Calculated properties

compound, space group, case, functional, result, experiment
monoclinic Ge₃Si₇, "Cm, #8", "Bi-on-Ge substitution (BiGe) (site 1 of 3), 1 in every 9 substituted", PBE, unit cell dimension a 13.14 Å; b-axis length 3.949 Å; c-axis length 9.686 Å; average of the 4 shortest interatomic distances from the doping site 2.684 Å; change in cell volume per atom 1.951 %, -
orthorhombic Sn₃GeSi₂N₈, "Imm2, #44", -, PBEsol, unit cell dimension a 5.978 Å; b-axis length 6.068 Å; c-axis length 8.490 Å, -
trigonal Sn₂Ge₃Si₃, "P3m1, #156", -, PBEsol, unit cell dimension a 4.100 Å; c-axis length 13.44 Å, -
rhombohedral Ti₄NbN₅, "R-3m, #166", -, PBE, unit cell dimension a 3.019 Å; c-axis length 37.37 Å, -
monoclinic GaAl₃N₄, "Pm, #6", -, r2SCAN, unit cell dimension a 5.038 Å; b-axis length 3.125 Å; c-axis length 5.410 Å, -
trigonal SnSTe, "P3m1, #156", "N-on-S substitution (NS) (site 1 of 2), 1 in every 8 substituted", PBE+D3(BJ), unit cell dimension a 3.815 Å; c-axis length 12.08 Å; average of the 3 shortest interatomic distances from the doping site 2.196 Å; change in cell volume per atom -4.212 %, -
tetragonal MgO, "I4/mmm, #139", "P-on-O substitution (PO), -1.2% biaxial strain in the (001) plane, 1/16 doping", PBE, unit cell dimension a 2.967 Å; c-axis length 4.468 Å; average of the 6 shortest interatomic distances from the doping site 2.318 Å; change in cell volume per atom 4.348 %, -
CaSb2, P21/m, -, PBE, unit cell dimension a 4.671 Å; b-axis length 4.296 Å; c-axis length 8.857 Å; density 5.478 g/cc; average nearest-neighbor distance ⟨dNN⟩ 3.107 Å; lattice parameter β (conventional cell) 104.7 °, "a = 4.74, b = 4.18, c = 9.071 Å (monoclinic, 300 K, powder XRD, on the paper's own axes)"